MgGaAl (Pnma) was studied in r²SCAN, where its formation energy equals -0.12 eV per atom. When ZrN (Fm-3m) is measured, the formation enthalpy is -365.3 kJ/mol (298 K, NIST-JANAF thermochemical tables). ZrN (P63/mmc) was studied in r2SCAN+rVV10, where its formation energy equals -2.04 eV per atom. Within rev-vdW-DF2, Ge3As2Te6 (C2/m) is found to have a formation energy of -0.03 eV per atom. Within r²SCAN, Ti2Nb3O7(PO4)3 (P2/c) is found to have a formation energy of -2.77 eV per atom. Within r2SCAN+rVV10, AgInS2 (P-4m2) is found to have a formation energy of -0.54 eV per atom. Within r2SCAN+rVV10, NaLi2Al3Sb2Te2Br2 (P-4m2) is found to have a formation energy of -0.91 eV per atom. Measurements on LiNbO3 (R3c) find a formation enthalpy of -1342 kJ/mol (rhombohedral, powder, 298 K, oxide melt solution calorimetry with thermochemical cycle). Within r²SCAN, ferroelectric LiNbO3 (R3c) is found to have a formation energy of -2.80 eV per atom. Within r²SCAN, CoPt2 (R-3m) is found to have a formation energy of -0.10 eV per atom. Within r2SCAN+rVV10, La3BiO4S2 (P3m1) is found to have a formation energy of -2.89 eV per atom. Within HSEsol, TlBa6Bi5Cl30 (P-1) is found to have a formation energy of -1.72 eV per atom. Be2GeTe4 (P-42c) was studied in r2SCAN+rVV10, where its formation energy equals -0.24 eV per atom. Within PBEsol, Y3Sb (P42/n) is found to have a formation energy of -0.66 eV per atom. Ti2C (Fd-3m) was studied in r²SCAN, where its formation energy equals -0.75 eV per atom. Within HSE06, Li2ZnSiTe4 (I-4) is found to have a formation energy of -0.65 eV per atom. Within r²SCAN, In2Ti5N3 (R-3m) is found to have a formation energy of -1.36 eV per atom. PbZn6Pd7F42 (R-3) was studied in r2SCAN0, where its formation energy equals -1.94 eV per atom. Cd3O2S (Cc) was studied in r²SCAN, where its formation energy equals -1.02 eV per atom. Within r2SCAN+rVV10, CsSe4S5 (P-1) is found to have a formation energy of -0.24 eV per atom. Lu2RuAl3 (P63/mmc) was studied in r²SCAN, where its formation energy equals -0.69 eV per atom. B2TeF6 (P21) was studied in r2SCAN+rVV10, where its formation energy equals -2.65 eV per atom. Within r²SCAN, NiZn3 (I4/mmm) is found to have a formation energy of -0.17 eV per atom. Within r²SCAN, CsCa3SiAs (P4/nmm) is found to have a formation energy of -0.80 eV per atom. Within r2SCAN+rVV10, Rh2Pd6ZnIn7 (P4/mmm) is found to have a formation energy of -0.56 eV per atom. PtAu3Al4 (R3) was studied in r²SCAN, where its formation energy equals -0.51 eV per atom.